[G0W0 with spin-orbit coupling] Hg3CrO5 (P3): calculated band gap = 3.00 eV
[HSEsol] NaMo3Se3 (P6_3/m): calculated band gap = 0.49 eV
[HSE06] LaCu3Ga2Rh2O12 (Pn-3): calculated band gap = 1.24 eV
[HSE06] Pd17Se15 (Pm-3m): calculated band gap = 0.00 eV [lab value: band gap = 0 eV (a metal, no gap)]
[HSE06] GdGaAl22Ge6O48 (P1): calculated band gap = 5.42 eV
[HSE06] GdLu2H3O3 (Imm2): calculated band gap = 4.84 eV
[r2SCAN+rVV10] Hf12Hg3Pb2B6Bi5 (P-6m2): calculated band gap = 0.00 eV
[HSE06] GdSc3S6 (P63/m): calculated band gap = 2.36 eV
[HSE06] Ta5NbIr4Pt2Al4Sb2 (C2): calculated band gap = 0.70 eV
[r2SCAN+U] Sr2ScV2O9 (Pm): calculated band gap = 2.71 eV
[r2SCAN+rVV10] HoInTe2 (R-3m) (remark: 4f levels left out): calculated band gap = 0.00 eV
[HSE06] LaBiO3 (R3c): calculated band gap = 4.39 eV
[LDA] Cu2NiGe (Pmmn): calculated band gap = 0.00 eV
[HSE06] ZnBeSnSiN4 (Pc): calculated band gap = 3.61 eV
[DD-RSH-CAM with spin-orbit coupling] HfZrO4 (P212121): calculated band gap = 6.32 eV
[HSE06] lithium selenoindate (I4_1/amd): calculated band gap = 1.05 eV [lab value: LiInSe2 (Pna21): band gap = 2.85 eV]
[HSE06] Sr2Ca3CdO6 (Fddd): calculated band gap = 4.37 eV
[HSE06] Tb7Cu3Te12 (P1) (remark: 4f levels left out): calculated band gap = 0.92 eV
[HSE06] GaAl2Sb3 (Cc): calculated band gap = 1.58 eV
[r²SCAN] AgF3 (C2/c): calculated band gap = 0.59 eV
[r²SCAN] Zr13N14 (C2/m): calculated band gap = 0.00 eV
[GGA-PBEsol] CsAg7Bi8F32 (I4/mmm): calculated band gap = 1.87 eV
[HSE06] Ga2VO4(AsO4) (Amm2): calculated band gap = 4.49 eV
[r2SCAN+rVV10] EuMg3(BF4)8 (C2/m): calculated band gap = 1.97 eV
[G0W0 with spin-orbit coupling] Cd15ZnSe16S16 (R3): calculated band gap = 2.01 eV
[HSE06] lithium gallium ditelluride (P4_12_12): calculated band gap = 2.15 eV [lab value: LiGaTe2 (chalcopyrite, I-42d): band gap = 2.41 eV (single crystal, 298 K)]
[r2SCAN+rVV10] DyAl3C3 (P-6m2) (remark: 4f levels left out): calculated band gap = 0.29 eV
[HSE06] divanadium pentoxide (P4/n): calculated band gap = 2.41 eV [lab value: V2O5 (Pmmn): band gap = 2.17 eV (n-type, bulk oxide)]
[r²SCAN] Cs10Si4Te3 (P1): calculated band gap = 1.68 eV
[DD-RSH-CAM with spin-orbit coupling] ScInAl2O6 (R3): calculated band gap = 6.51 eV
[HSE06] Ba2TiO3(TeO3) (R3): calculated band gap = 3.58 eV
[HSE06] Na5TlCo2Hf2V6O24 (C2): calculated band gap = 3.62 eV